Simulation summary

At the rev-vdW-DF2 level, Sn2SSe (Amm2) shows an E_f of -0.52 eV atom⁻¹.
At the PET-OMAD-S (machine-learned potential) level, the hexagonal ScSn3 (0001) surface (P63/mmc, no. 194) (5.6 Å film) shows a γ_surf of 0.39 J/m².
According to GGA-PBEsol, a neutral vacant Nb site (Va_{Nb}) in rhombohedral TaNbC2 (R-3m, no. 166) (28-atom cell) has a mean radial displacement of the defect's first coordination shell (positive outward) of 0.029 Å and a maximum atomic displacement in the host lattice of 0.098 Å.
At the MACE-MPA-0 (machine-learned potential) level, a neutral Mg vacancy (11-fold site) in Li2Mg2BiAs (Pmm2) (36-atom cell, from the pure elements) shows an E_form of 1.08 eV.
According to PET-MAD-S 1.6 (machine-learned potential), the orthorhombic W3Mo2 (010) surface (Fmmm, no. 69) (8.9 Å film) has a γ_surf of 3.30 J/m².
According to r²SCAN, PtNiSi2 (Pmn21) has a density of states within about 0.2 eV of the Fermi energy of 0.272 states/eV per atom.
According to GGA-PBE, the tetragonal sodium iron arsenide (100) surface (P4/nmm, no. 129) (9.8 Å film) (remark: doubtful) has a γ_surf of 0.99 J/m².
At the GGA-PBEsol level, the rocksalt indium monophosphide (110) surface (Fm-3m, no. 225) (3.9 Å film) shows a work function Φ of 4.72 eV. In experiments on InP (F-43m), the work function is 4.65 eV ((110) face).